## Ge7Si25 (P1), (010) surface, ending in Ge2Si6 over GeSi7, from the bulk band edges
hybrid DFT (HSE06) results
ionization energy: 5.0 eV

## Tl₂PbGeS₄ (No. 14), (010)-oriented surface, Tl termination above S, 2 S (out of GeS₂), Ge (out of GeS₂), TlPb, S, S, TlPb, Tl, S, GeS₂ and GeS₂, from the bulk band edges
r²SCAN+rVV10 results
electron affinity: 3.6 eV

## CeRu₂P₂ (No. 139), (103)-oriented surface, Ru termination above P
DFT (r2SCAN) results
site-projected magnetic moment of the outermost Ce atoms: 0.89 μ_B

## Ba₃AlF₉ (No. 62), vacant fluorine site, Wyckoff 4c, x = 0.36, y = 0.25, z = 0.65, in the chemical potential limit that most favors the defect
r²SCAN with HSE06 band edges results
E_f(q = +1, E_F = E_VBM): -5.45 eV
E_f(q = 0, E_F = E_VBM): 1.23 eV
E_f(q = -1, E_F = E_VBM): 9.22 eV

## Zr₆Ru₇Ga₁₆ (No. 225), neutral vacant ruthenium site, under Ru-rich growth conditions, 4a site at x = 0, y = 0, z = 0
DFT (r2SCAN) results
E_f: 0.9 eV

## cation-ordered rock salt trilithium niobate, lithium self-interstitial
hybrid DFT (HSE06) results
remark: further charges may be stable
no-phonon line energy for hole trapping by the defect in charge state 0: 4.90 eV
reorganization energy for hole capture by the q = 0 defect: 1.14 eV
mean phonon energy E_ph for capture of a hole by the 0 charge state: 75 meV
lower-bound estimate of the Huang–Rhys parameter S for hole trapping in charge state 0: 15.2
classical hole capture barrier from the configuration coordinate diagram (initial charge 0): 3.09 eV
emission peak energy for radiative hole capture in charge state 0: 3.76 eV

## Pt₂SnS₆ (No. 12), vacant sulfur site, 4i site at (0.33, 0, 0.9)
DD-RSH-CAM results
remark: further charges may be stable
E(2+/+) - E_VBM: 0.01 eV
E_CBM - E(2+/+): 1.99 eV
E(+/0) - E_VBM: 1.34 eV
donor ionization energy (+/0): 0.66 eV
acceptor ionization energy (0/-): 1.77 eV
E_CBM - E(0/-): 0.22 eV

## zinc monoxide, sulfur–tin complex (S_O–Sn_Zn)
hybrid DFT (HSE06) results
remark: the host may rearrange around S_O(+2)
binding energy of the complex (Fermi energy at the valence band edge, energy released on pairing): -0.11 eV

## Li₄Ta₃NbO₁₂ (No. 146), vacant oxygen site, Wyckoff site 9b, x = 0.05, y = 0.34, z = 0.61
r²SCAN with HSE06 band edges results
remark: further charges may be stable
E(2+/+) - E_VBM: 4.04 eV
E_CBM - E(2+/+): 1.14 eV
E(+/0) - E_VBM: 4.42 eV
donor ionization energy (+/0): 0.76 eV

## LuNi₄Cd (No. 216), (100)-oriented surface, half a layer of Lu termination above 2 Ni
DFT (r2SCAN) results
work function Φ: 3.4 eV

## NdAu₃Al₇ (No. 167), (10-11)-oriented surface, Al termination above Al, AuAl and Al
DFT (r2SCAN) results
work function Φ: 4.4 eV

## ordered Mg₀.₂Cd₀.₈Te (No. 160), vacant magnesium site
hybrid DFT (HSE06) results
remark: further charges may be stable
E(2+/0) - E_VBM: 0.42 eV
E_CBM - E(2+/0): 1.36 eV
E(0/2-) - E_VBM: 0.58 eV
E_CBM - E(0/2-): 1.20 eV

## pyrochlore lutetium stannate, vacant oxygen site, site (0.41, 0.12, 0.12), multiplicity 48, Wyckoff letter f
hybrid DFT (HSE06) results
remark: further charges may be stable
E(2+/0) - E_VBM: 2.51 eV
E_CBM - E(2+/0): 1.90 eV

## BeZnSi₂As₄ (No. 82), vacant silicon site, Wyckoff site 2b, x = 0, y = 0, z = 0.5
r²SCAN with HSE06 band edges results
remark: further charges may be stable
no-phonon line energy for hole trapping by the defect in charge state -2: 0.96 eV
reorganization energy for hole capture by the q = -2 defect: 0.15 eV
mean phonon energy E_ph for capture of a hole by the -2 charge state: 34 meV
lower-bound estimate of the Huang–Rhys parameter S for hole trapping in charge state -2: 4.4
classical hole capture barrier from the configuration coordinate diagram (initial charge -2): 1.09 eV
emission peak energy for radiative hole capture in charge state -2: 0.81 eV

## Ge0.625Pb0.375Se (Pnma), random alloy
r²SCAN+rVV10 results
volume per atom: 26 Å^3/atom

## RbLuO2 (R-3m), interstitial Lu
r²SCAN with HSE06 band edges results
remark: further charges may be stable
luminescence band width at 300 K for capture of a hole by the defect with charge +1: 0.46 eV

## SrW₂O₆ (No. 12), (001)-oriented surface, half a layer of Sr termination above 3 O
r²SCAN+U results
site-projected magnetic moment of the outermost W atoms: 0.43 μ_B

## germanium, aluminum–carbon complex (Al_Ge–C_Ge)
hybrid DFT (HSE06) results
remark: shallow levels aren't counted
most favorable charge state for all E_F from VBM to CBM: -1 e

## tantalum(IV) telluride (No. 194), layer: kind 2 of 2
r²SCAN+rVV10 results
electron affinity of the monolayer: 4.97 eV
single-layer thickness (outermost atoms, center to center): 3.66 Å
basal spacing of the crystal: 6.91 Å
shortest interlayer contact: 3.93 Å

## monoclinic hafnium(IV) oxide (No. 14), lanthanum–fluorine complex (La_Hf–Fᵢ)
hybrid DFT (HSE06) results
remark: the host may rearrange around La_Hf–F_i(+1); a lower state of La_Hf–F_i(+1) may be missing; the host may rearrange around La_Hf(+2); F_i(+1) can rearrange into a lower defect; F_i can rearrange into a lower defect
binding energy of the complex (Fermi level at the host's own trapped hole's level, energy released on pairing): 1.97 eV

## beta-SnSe (Cmcm), (010) surface, ending in Sn over Se
r²SCAN+rVV10 results
E_surf: 0.3 J/m2

## ordered ZnSe₀.₅S₀.₅ (No. 115)
r²SCAN with HSE06 band edges results
p-type doping limit above the VBM: -0.42 eV
n-type doping limit below the CBM: -0.06 eV

## Ti3GeO8 (C222), interstitial Ge
r²SCAN with HSE06 band edges results
remark: further charges may be stable
luminescence band width at 300 K for capture of a hole by the defect with charge +3: 0.66 eV

## La₃AgSnS₇ (No. 173)
DFT (r2SCAN) results
ΔE_hull: 0.0 meV atom⁻¹
E_coh: 4.97 eV atom⁻¹
density ρ: 5.00 g/cm^3
heat of formation with spin-orbit effects included: -1.755 eV atom⁻¹
experiment: density = 5.158 g/cm³ (hexagonal, calculated from lattice parameters)

## ScIn(BO₃)₂ (No. 148), hydrogen interstitial
hybrid DFT (HSE06) results
E(+/-) - E_VBM: 4.17 eV
E_CBM - E(+/-): 1.80 eV

## ordered Hf₀.₅Zr₀.₅O₂ (No. 4), zinc atom occupying a zirconium lattice site, under the most favorable growth conditions for the defect
r²SCAN with HSE06 band edges results
remark: further charges may be stable
E_f(q = 0, E_F = E_VBM): 3.48 eV
E_f(q = -2, E_F = E_VBM): 5.98 eV

## Cu₂Nb₈O₂₁ (No. 12)
DFT (r2SCAN) results
volume per atom: 11 Å^3/atom
experiment: volume = 10.94 Å³/atom (223 K, diffraction)

## magnesium metaniobate (No. 60), magnesium-on-niobium antisite
hybrid DFT (HSE06) results
acceptor ionization energy (0/-): 1.66 eV
E_CBM - E(0/-): 3.65 eV
E(-/2-) - E_VBM: 1.83 eV
E_CBM - E(-/2-): 3.48 eV
E(2-/3-) - E_VBM: 2.69 eV
E_CBM - E(2-/3-): 2.62 eV

## ordered In₀.₂₅Al₀.₇₅P (No. 215), interstitial aluminum (Alᵢ) diffusion, ion charge: 3, path: the easiest
r²SCAN on a learned potential's paths results
migration barrier: 1.74 eV

## Fe₈Al₂Si (No. 12), neutral vacant iron site, under Fe-rich conditions, 4i site with fractional coordinates 0.36, 0, 0.83
DFT (r2SCAN) results
E_f: 1.0 eV

## BiB3O6 (Pca21), N on O's site, site 4a at 0.02 0.87 0.73
hybrid DFT (HSE06) results
E(+/0) - E_VBM: 0.91 eV
donor ionization energy (+/0): 4.46 eV
acceptor ionization energy (0/-): 1.97 eV
E_CBM - E(0/-): 3.40 eV

## alpha-hexaboron monoxide, (0001)-oriented surface, O termination above 3 B, from the bulk band edges
hybrid DFT (HSE06) results
electron affinity: 3.1 eV